Simulation summary

Calculations on LiScSi2O6 (space group P21/c) with r2SCAN meta-GGA yield a total magnetic moment per atom of 0.00 μB per atom.
With r2SCAN meta-GGA, we obtain for Cu1 Zr2 (space group C2/m) a total magnetic moment per atom of 0.00 μB per atom.
With r2SCANh, we obtain for Ag1 Lu2 O6 Ta1 (space group R3) a total magnetic moment per atom of 0.00 μB per atom.
Calculations on Co1 F4 (space group I-43m) with r2SCAN+U yield a total magnetic moment per atom of 1.00 μB per atom.
Calculations on Co1 F6 Mn1 Pd1 (space group P312) with r2SCAN+U yield a total magnetic moment per atom of 0.67 μB per atom.
With r2SCAN meta-GGA, we obtain for ordered RbNa0.5Li0.5O (space group P4/nmm) a total magnetic moment per atom of 0.00 μB per atom.
Calculations on Lu2 O6 Te1 (space group P2_12_12_1) with r2SCAN meta-GGA yield a total magnetic moment per atom of 0.00 μB per atom.
With DFT (PBE), we obtain for B2 Nd1 Ru2 (space group Fddd) (remark: 4f moments left out) a total magnetic moment per atom of 0.00 μB per atom.
With r2SCAN meta-GGA, we obtain for Mn2 Se3 (space group P-6m2) a total magnetic moment per atom of 1.60 μB per atom.
Calculations on Co1 Ge1 Mn1 (space group P4/nmm) with r2SCAN meta-GGA yield a total magnetic moment per atom of 0.00 μB per atom. Measurements on Co1 Ge1 Mn1 (orthorhombic TiNiSi-type, Pnma) find a saturation moment per atom of 1.287 μB (literature measurement).
Calculations on ordered MnI0.5Br0.5Cl (space group R3m) with r2SCAN+U+rVV10 yield a total magnetic moment per atom of 0.00 μB per atom.
With r2SCAN meta-GGA, we obtain for Au1 Gd1 Ge1 (space group P-6m2) a total magnetic moment per atom of 0.00 μB per atom.
With r2SCAN meta-GGA, we obtain for Al3 B1 Nb5 (space group P6_3/mcm) a total magnetic moment per atom of 0.00 μB per atom.
Calculations on Ga5 Ir4 Li9 (space group P-3m1) with r2SCAN meta-GGA yield a total magnetic moment per atom of 0.00 μB per atom.
Calculations on F6 Pb1 Pd1 (space group R-3) with HSE06 hybrid DFT yield a total magnetic moment per atom of 0.00 μB per atom.
With r2SCAN meta-GGA, we obtain for Mg1 Na6 S4 (space group P6_3mc) a total magnetic moment per atom of 0.00 μB per atom.
With r2SCAN meta-GGA, we obtain for Mn2 O4 Zn1 (space group I4_1/a) a total magnetic moment per atom of 0.00 μB per atom.
Calculations on La1 O6 Sb1 Ti1 (space group P312) with r2SCAN meta-GGA yield a total magnetic moment per atom of 0.00 μB per atom.
Calculations on Lu2 Ni2 Pb1 (space group Immm) with r2SCAN meta-GGA yield a total magnetic moment per atom of 0.00 μB per atom.
Calculations on F1 Ir1 O1 (space group Pmn2_1) with r2SCAN meta-GGA yield a total magnetic moment per atom of 0.00 μB per atom.
With r2SCAN+U, we obtain for Cr1 F6 K1 Ni1 (space group F-43m) a total magnetic moment per atom of 0.56 μB per atom.
Calculations on PbC6ClF (space group P1) with r2SCAN meta-GGA yield a total magnetic moment per atom of 0.00 μB per atom.
With r2SCAN+D4, we obtain for As1 Cl3 O1 (space group Pnma) a total magnetic moment per atom of 0.00 μB per atom.
Calculations on Li3 Mn1 Ni2 O6 (space group C2/m) with r2SCAN meta-GGA yield a total magnetic moment per atom of 0.00 μB per atom.